Computed values

Crystal  Space group  Functional  Result  measured
BiI2LiO  P4/nmm, No. 129  rev-vdW-DF2  cell volume per atom 26.3 Å³/atom  -
K2TlAsS3  P213  r²SCAN+rVV10  ρ_calc 3.79 g/cc; energy relative to competing phases 16 meV atom⁻¹; cohesive energy (E_coh) 3.23 eV/atom  -
BF6Lu  Pnma, No. 62  r2SCAN  magnetization M 0.00 Bohr magnetons per atom  -
Li2Sb  F-43m, No. 216  r2SCAN  ρ_calc 3.64 g/cc; energy relative to competing phases 275 meV atom⁻¹; cohesive energy (E_coh) 2.29 eV/atom; Fermi-level density of states 0.52 per eV per atom  Li2Sb (Mg2Ga type, P-62c): density 3.79 g/cm³ (directly measured density)
calcium nickel nitride  P-6m2, No. 187  r²SCAN+rVV10  cell volume per atom 17.6 Å³/atom  CaNiN (P42/mmc): volume 14.98 Å³/atom (diffraction)
CaHO4Ta  Cm, No. 8  r²SCAN+rVV10  ρ_calc 5.41 g/cc; energy relative to competing phases 54 meV atom⁻¹; cohesive energy (E_coh) 6.29 eV/atom  -
GeMnZr  Pnma, No. 62  r2SCAN  √⟨v_F²⟩ 2.31 10⁵ m/s; majority-minus-minority spin difference in the squared Drude plasma frequency Δ(ω_p²) 0.0 eV²  -
chromium trioxide  Cmcm, No. 63  r²SCAN+rVV10  ρ_calc 2.93 g/cc; energy relative to competing phases 68 meV atom⁻¹; cohesive energy (E_coh) 4.71 eV/atom  CrO3 (Ama2): density 2.8 g/cm³, cohesive energy 1733.6 kJ/mol (298.15 K, atomisation enthalpy at 298 K)
Ba2(NO3)(OH)3  P-62m  r²SCAN+rVV10  lowest Γ-point optical vibrational wavenumber -12 1/cm; max. Gamma-point phonon frequency (incl. LO/TO splitting) 3765 1/cm  -
Ga2MgTe4  I-42m, No. 121  r²SCAN+rVV10  E_f -0.55 eV/atom  -
Ni2PrPt3  P6/mmm, No. 191  r2SCAN  αV/3 at 300 K (r2SCAN, full QHA) 9.4 ppm/K; fraction of the positive contribution to thermal expansion canceled by modes with negative Grüneisen parameters at 300 K (r2SCAN) 1 %  -
AlAs2Li3  Ibam, No. 72  r2SCAN  theoretical Kane parameter Ep for the transition across the lowest direct bandgap 0.09 eV  -